Calculated properties

compound, space group, system, functional, result, measured
L10 NiFe, "P4/mmm, tetragonal", "+3% biaxial strain parallel to (110), zero out-of-plane strain", GGA-PBEsol, DOS within ~0.2 eV of EF 0.647 states/eV per atom; mean Fermi velocity ⟨vF⟩ 4.544 10⁵ m/s; spin polarisation of the electronic states near the Fermi level -41.47 %; max. atomic spin moment ms 2.654 Bohr magnetons; average of the two in-plane principal stresses (tension taken as positive) 11.76 GPa, "unstrained Fe0.5Ni0.5 (alloy, Fm-3m): ordered moment 2.6 μB (for Fe, neutron diffraction and magnetometry)"
InGaAlAs3, "Cm, monoclinic", -, r2SCAN meta-GGA, ρ_calc 4.918 g cm⁻³; mean nearest-neighbor separation 2.481 angstrom; a-axis length 13.63 angstrom; cell length b 4.105 angstrom; c lattice constant 5.823 angstrom; conventional unit cell angle β 115.3 degrees, -
BeMg3Hg3Se7, "R3m, rhombohedral", -, SevenNet-0 (machine-learned potential), ΔHf -0.67 eV per atom, -
TiCo2Al, P4/mmm, -, RPBE, ΔHf -0.52 eV per atom, "TiCo2Al (Fm-3m): formation enthalpy -220 kJ/mol, or -0.57 eV/atom (powder, 298 K, high-temperature direct synthesis calorimetry)"
Cr2AlTaSe6, R3, -, MACE-MPA-0 (machine-learned potential), lowest optical-branch frequency at the BZ center (negative for an imaginary mode) 70.24 cm⁻¹, -
In2CTe, "R3m, rhombohedral", -, GGA-PBEsol, volume 24.4 Å^3/atom, -
alpha-CsPbI3, -, P = 2 GPa, GGA-PBEsol, a-axis length 6.076 angstrom; ρ_calc 5.335 g cm⁻³; mean nearest-neighbor separation 3.290 angstrom; shortest center-to-vertex distance in the I coordination polyhedron 3.038 angstrom; largest I–ligand distance in the first coordination shell 3.038 angstrom; volume change -8.717 %, "CsPbI3 (cubic perovskite, Pm-3m) at ambient pressure: a = 6.289 Å"
Y2CH2, "I-4m2, tetragonal", -, rev-vdW-DF2, hole conductivity effective mass (directional harmonic mean) 0.450 m0, -